Computed values

formula & space group & case & functional & remark & highest Γ-point phonon frequency [cm⁻¹] & experiment \\
\hline
AuGaF4 & Cmmm & - & PBE+D3(BJ) & without LO-TO splitting & 510 & - \\
Ag$_2$HOI & Pnma, #62 & - & r2SCAN & without LO-TO splitting & 3746 & - \\
Rb$_2$Mg$_2$SbBi & P4mm, #99 & uniaxially strained by +2% along [001], zero transverse strain & PBE & without LO-TO splitting & 242 & - \\
2H-WSe$_2$ & - & - & LDA+SOC & without LO-TO splitting & 309 & highest zone-centre phonon 310 cm⁻¹ (resonant Raman scattering) \\
ordered In$_{0.5}$Ga$_{0.5}$As$_{0.5}$Sb$_{0.5}$ & P3m1, #156 & - & LDA & without LO-TO splitting & 227 & - \\
rutile SnO2 & P42/mnm & -0.75% biaxial strain in the (110) plane & PBEsol & without LO-TO splitting & 749 & unstrained SnO2 (rutile, P42/mnm): highest zone-centre phonon 776 cm⁻¹ (single crystal, B2g, Raman) \\
ordered Mg$_{0.8}$Zn$_{0.2}$O & R-3m, #166 & - & SevenNet-l3i5+D3(BJ) (machine-learned potential) & without LO-TO splitting & 634 & - \\
LiBiV$_4$O$_{12}$ & P-1, #2 & - & CHGNet 0.3.0+D3(BJ) (machine-learned potential) & without LO-TO splitting & 812 & - \\